ordered MoGe0.25Sn0.75 in P-43m, cubic by HSE06 => calculated band gap 0.00 eV
NaK2AgO2 in I4/mmm by HSE06 => calculated smallest direct gap 2.611 eV, hole mass (harmonic mean over directions) 2.151 m_e
CaBaLi2Sb2 in P-3m1, trigonal by MACE-MPA-0 (machine-learned potential) (remark: without LO-TO splitting) => top optical phonon 343 cm⁻¹
CdHg3ZnTe5 in R3m by PET-OMAD-S (machine-learned potential) (remark: without LO-TO splitting) => top optical phonon 181 cm⁻¹
ordered In0.4Al0.6Sb in R3m, rhombohedral by PBEsol (remark: without LO-TO splitting) => top optical phonon 318 cm⁻¹
LaKSeTe in R3m, rhombohedral by LDA => mean electron mass 0.53 electron masses
Sn4Ga3InPd4 in P-43m, cubic by PET-OMat-S (machine-learned potential) => bulk modulus 74 GPa
Al2In3As3Sb2 in R3m, rhombohedral by MACE-MPA-0 (machine-learned potential) => shear modulus (Hill average) 20.28 GPa, Young's modulus (Hill average) 53.38 GPa, elastic constant C11 81.19 GPa, elastic constant C12 33.41 GPa, elastic constant C13 29.76 GPa, elastic constant C33 87.40 GPa
bcc potassium, (001) plane strained biaxially by -2% by LDA => volume 57.6 Å³ per atom [lab value: unstrained K (Im-3m): volume = 71.77 Å³/atom (66 K, diffraction)]
C5P4 in R3c, rhombohedral, 1 GPa by B3LYP => calculated smallest direct gap 3.685 eV
LaAu2Zn3 in P6/mmm by SevenNet-l3i5 (machine-learned potential) => energy of formation -0.52 eV per atom
ZnMo in P21/m, monoclinic by r2SCAN => calculated band gap 0.00 eV
Cs2LiAgThO4 in Cm, on the lattice of Rb2LiAgThO4 by HSE06 (remark: without LO-TO splitting) => top optical phonon 624 cm⁻¹
AgScTe2 in P-3m1, trigonal by PET-OMAD-S (machine-learned potential) => energy of formation -0.78 eV per atom
Ti2AlSb3 in P-4m2 by PBEsol => lowest optical phonon at the zone centre (negative if imaginary) 97.23 cm⁻¹, resistivity from phonons at 300 K (in the basal plane) 22.96 μΩ cm, resistivity from phonons at 300 K (along c) 127.4 μΩ cm, electron-phonon coupling constant λ 0.294, electrons' mean free path at 300 K 7.274 nm
Ag2PbS2 in P-3m1, trigonal by r2SCAN => bulk modulus 65 GPa
MgV2O6 (magnesium metavanadate) in C2/m, monoclinic, (001) plane strained biaxially by -0.8% by PBEsol (remark: doubtful: this method may have relaxed the cell to another structure than the given one) => lowest optical phonon at the zone centre (negative if imaginary) 94.82 cm⁻¹, mean electronic relative permittivity 4.121
Mg3Hf4Zr2 in P-1, at 4 GPa by r2SCAN => lattice constant a 5.472 Å, lattice constant b 5.473 Å, lattice constant c 7.784 Å, density 8.196 g/cm³, mean distance to the nearest neighbour 3.054 Å, shortest distance from Mg to its first shell of neighbours 3.148 Å
LaNa2CsI6 in R3, rhombohedral by PBEsol => volume 43.8 Å³ per atom
AlAg6Zn in P-6m2, hexagonal by PBEsol => resistivity at 300 K 6.1 μΩ cm
GaAuTe2 in I-42d, tetragonal by rev-vdW-DF2 => energy of formation -0.23 eV per atom
TaAs2 (tantalum diarsenide) in P-1, triclinic by PET-OMAD-S (machine-learned potential) => bulk modulus 135 GPa
Ni8VNb3 in Immm, orthorhombic by rVV10 => density of states within about 0.4 eV of the Fermi level 0.686 states/eV per atom
AgScSr2F8 in I4/mmm, tetragonal by r2SCAN => static permittivity 9.3
Ga2Se2Te in I41md, -1.5% biaxial strain in the (110) plane by PBEsol => volume 27.8 Å³ per atom [lab value: unstrained Ga2Se2Te (I41md): volume = 28.26 Å³/atom (diffraction)]
Nb (niobium) in Im-3m, cubic by OFR2 => volume 17.7 Å³ per atom [lab value: volume = 17.98 Å³/atom (diffraction)]
CdBeSSe in Pmn21, +1.6% biaxial strain in the (001) plane by PBEsol => energy relative to the unstrained cell 4.312 meV/atom, mean in-plane stress, positive in tension 2.083 GPa
Cs2LiNaS2 in C2/m, monoclinic by PBEsol+D3(BJ) => mean electron mass 0.31 electron masses
La2Y2PSbBi2 in P2/m, monoclinic by HSE06 => density of states within about 0.4 eV of the Fermi level 0.113 states/eV per atom
Ag2CuCoCa4N2 in I4/mmm, tetragonal by r2SCAN => lowest optical phonon at the zone centre (negative if imaginary) 44.72 cm⁻¹
GeZr2O6 in Cm, monoclinic by SevenNet-0+D3(BJ) (machine-learned potential) => volume 12.7 Å³ per atom
ScLu2F9 in R-3, rhombohedral by PET-MAD-S 1.6 (machine-learned potential) => bulk modulus 91 GPa